First-principles data

According to r²SCAN, triclinic sodium copper palladium fluoride Na4CuPdF8 in No. 2 (+0.8% (100) biaxial strain) has a cell volume per atom of 12.6 Å^3/atom.
At the PBE0@PBE level, monoclinic ordered Rb0.4K0.6Cl in No. 12 (+2% (001) biaxial strain) shows a calculated electronic band gap of 7.12 eV.
At the PBE level, alpha-magnesium shows a crystal density of 1.766 g/cc, a mean distance to the closest neighbouring atom of 3.162 Å, a cell parameter a of 3.209 Å, a cell parameter along the c axis of 5.124 Å and a ⟨d_NN⟩ (Mg site, 12-fold coordination) of 3.185 Å. In experiments on it, the density is 1.738 g/cm³ (near STP) and a = 3.21, c = 5.21 Å (cph).
According to WC, rhombohedral LiSbSe2 in No. 166 has an elastic constant C11 of 94.78 GPa, an elastic constant C12 of 26.81 GPa and an elastic constant C33 of 64.22 GPa.
According to rev-vdW-DF2, hexagonal WMoS2Se2 in No. 187 has an effective mass of electrons of 0.64 m0.
At the SCAN level, a freestanding sheet of BiSbS3 (remark: doubtful) shows an ionization potential (IP) of 6.29 eV.
According to PET-OMAD-S (machine-learned potential), trigonal Pb2MgS2Se in No. 156 has an elastic constant C44 of 43.13 GPa.
At the HSE06@PBE level, orthorhombic Sn2GeSiO8 in No. 35 shows a calculated electronic band gap of 3.31 eV.
According to GW (G0W0@PBE), tetragonal ordered In0.5Al0.5Sb in No. 115 (-2.25% biaxial (001) strain at constant perpendicular cell length) has a calculated minimum vertical band gap of 1.497 eV.
At the PET-OMat-S (machine-learned potential) level, tetragonal calcium lead tin selenide CaPbSn2Se6 in No. 123 shows a cell volume per atom of 29.7 Å^3/atom.
According to revPBE, CuAu-type In0.5Ga0.5As (+0.75% (001) biaxial strain) has a cell volume per atom of 27.4 Å^3/atom.
According to PBE+D3(BJ), InAl3P2As2 in Pm (+2.4% biaxial strain in the (001) plane, other dimensions held) has a harmonic mean of the directional hole effective masses of 0.207 m0, a strain energy E_s of 14.02 meV atom⁻¹ and an average of the two in-plane principal stresses (tension taken as positive) of 3.895 GPa.
At the PBEsol level, tetragonal Mo-Pt compound MoPt in No. 123 shows a cell volume per atom of 14.9 Å^3/atom.
According to PBE, AgCu2Sb in P3m1 (+0.75% uniaxial strain along [11-20]) has a cell parameter a of 4.345 Å, a cell parameter along the c axis of 12.89 Å, a crystal density of 8.383 g/cc, a mean distance to the closest neighbouring atom of 2.630 Å, a minimum distance from Ag to its nearest neighbors of 2.539 Å and a longest Ag–X distance (X = first-shell neighbor) of 3.272 Å.
According to LDA, SiH in P-3m1 (-2% biaxial strain in the (0001) plane) has a calculated electronic band gap of 1.73 eV.
According to PBE, monoclinic ordered Hf0.375Ti0.625Si in No. 6 has a calculated electronic band gap of 0.00 eV.
According to MACE-MPA-0 (machine-learned potential), Cd2ZrTiO6 in P4/mmm has a cell volume per atom of 13.1 Å^3/atom.
According to PW91, orthorhombic hafnium zirconium niobium oxide HfZrNb2O8 in No. 25 (+1% (001) biaxial strain) (remark: doubtful: the average over energy may be far from the value at the Fermi level itself, and can even change the other way) has an electronic density of states near the Fermi level (within about 0.4 eV) of 0.500 states/eV per atom.
According to PBEsol, cubic lead zirconate in No. 221 has a cell volume per atom of 14.2 Å^3/atom. When PbZrO3 (Pbam) is measured, the volume is 14.25 Å³/atom (300 K, diffraction).
At the PBE level, trigonal niobium manganese silicide Nb3Mn8Si in No. 156 shows a net magnetization of 0.14 μB per atom.
According to PBEsol, HfGeO4 in P-4m2 has a formation energy of -2.48 eV/atom.
According to PBEsol, monoclinic sodium titanium oxide Na2TiO3 in No. 15 (ε_[001] = -0.5%, uniaxial) (remark: doubtful) has an effective mass of electrons of 2.55 m0.
According to MACE-MPA-0 (machine-learned potential), cubic ordered IrIn1.25Ga0.75 in No. 215 has a longitudinal wave speed c_L in a polycrystal of 3.275 km s⁻¹, an aggregate shear-wave velocity V_S of 0.967 km s⁻¹ and an elastic Debye temperature θ_D of 120.1 K.
At the RPBE level, trigonal tantalum tungsten molybdenum carbide TaW2Mo3C6 in No. 156 shows a calculated electronic band gap of 0.00 eV.